{"compound": "α-Si3N4", "system": "Al_Si (site 2 of 2), sublattice concentration 1/12", "method": "MACE-MPA-0+D3(BJ) (machine-learned potential)", "substitutional energy [eV]": 0.81}
{"compound": "Rb2CdI3Cl", "space_group": "Immm", "method": "PBE+D3(BJ)", "heat of formation [eV per atom]": -1.44}
{"compound": "YNbO4", "space_group": "P2/c", "observed": "YNbO4 (C2/c): volume = 12.22 Å³/atom (diffraction)", "method": "DFT-PBE", "mean atomic volume [Å³ per atom]": 12.5}
{"compound": "(100) LiBiSeTe surface", "space_group": "Pmn2_1", "system": "8.9 Å thin film", "method": "DFT (LDA)", "VBM depth below vacuum [eV]": 5.07}
{"compound": "(010) W3Ge2Si4 surface", "space_group": "C2/m", "system": "6.9 Å thin film", "method": "DFT-PBEsol", "average nearest-neighbor distance ⟨d_NN⟩ [Å]": 2.533, "extent of the slab's atomic coordinates along the surface normal [Å]": 4.887, "shortest nearest-neighbor distance [Å]": 2.487}
{"compound": "CdMg3Se2Te2", "space_group": "Cmm2", "method": "DFT-PBE", "reciprocal of the direction-averaged inverse hole effective mass [m₀]": 0.380, "isotropic shear modulus μ (Hill approximation) [GPa]": 14.15, "Hill-averaged Young's modulus [GPa]": 37.88, "maximum zone-centre vibrational frequency of the computational cell [cm⁻¹]": 274.8, "ν_H": 0.339, "longitudinal wave speed c_L in a polycrystal [km/s]": 3.809}
{"compound": "Al2TaNbO8", "space_group": "P2", "method": "DFT-PBE", "m_e* [m₀]": 2.52}
{"compound": "CsAuO", "space_group": "I4/mmm", "observed": "volume = 26.54 Å³/atom (diffraction)", "method": "DFT-PBEsol", "mean atomic volume [Å³ per atom]": 26.1}
{"compound": "(010) In2Al2PAs3 surface", "space_group": "Cm", "system": "6.2 Å thin film", "method": "DFT-PBEsol", "VBM depth below vacuum [eV]": 5.21}
{"compound": "(11-20) HfSe surface", "space_group": "P-6m2", "system": "5.2 Å thin film", "method": "rSCAN", "remark": "doubtful: it includes the strain energy of another functional's geometry", "E_surf [J/m^2]": 1.41}
{"compound": "W2MoGeSi5", "space_group": "Cm", "method": "PET-OMat-S (machine-learned potential)", "heat of formation [eV per atom]": -0.30}
{"compound": "Pt3S2Se4", "space_group": "P-3m1", "system": "neutral Se-on-Pt antisite (next to 3 S and 3 Se), 36-atom cell, from the pure elements", "method": "DFT (r2SCAN)", "remark": "doubtful: it includes the strain energy of another functional's geometry", "E_f [eV]": 2.40}